Calculated properties

Formula  Space group  System  Functional  Result  experimental value
t-tellurium  -  (0001) biaxial strain, ε = -1.6%  RPBE  calculated band gap 0.0 eV  unstrained Te (P3221): band gap = 0.33 eV
monoclinic Pt₂GeSi  Cm, #8  -  rev-vdW-DF2  density of states within about 0.4 eV of the Fermi energy 0.249 states/eV per atom  -
MgHfSi2O7  C2  +1.2% biaxial strain in the (010) plane  DFT (PBE)  calculated smallest direct gap 4.895 eV  -
rhombohedral ZrW₃C₄  R-3m, #166  -  DFT-LDA  V/N 11 Å3/atom  -
orthorhombic HfVO₄  Cmmm, #65  uniaxial [001] strain of -0.5%  DFT (PBE)  density of states within about 0.2 eV of the Fermi energy 0.524 states/eV per atom; spin polarization ratio near the Fermi energy 100 %; largest local spin magnetic moment μ_spin 1.029 μ_B; energy difference ΔE with respect to the unstrained lattice 0.345 meV per atom; uniaxial stress (tension positive) -1.423 GPa  -
LiBSeTe  Pmm2  -  PBE+D4  density of states within about 0.2 eV of the Fermi energy 0.154 states/eV per atom; average electron speed at the Fermi level 3.641 10⁵ m/s  -
SnSe (tin selenide)  -  two-dimensional crystal, in-plane strain: +1.5%, biaxial  DFT-LDA  valence band maximum below the vacuum level 4.8 eV  -
Na2Zn3Te4  P-43m  -  DFT-LDA  calculated band gap 1.0 eV  -
LuBiAl2O6  Fm-3m  -  DFT (PBEsol)  V/N 10 Å3/atom  -
Y3Ni13B2  P6/mmm  -  CHGNet 0.3.0 (machine-learned potential)  V/N 13 Å3/atom  -
monoclinic PtNi₃Ge₄  Pm, #6  (001) biaxial strain, ε = +4.5%  vdW-DF-cx  DOS at the Fermi level 0.309 states/eV per atom  -
rhombohedral PbZnTe₂  R-3m, #166  -  DFT (r2SCAN)  density of states within about 0.2 eV of the Fermi energy 0.112 states/eV per atom  -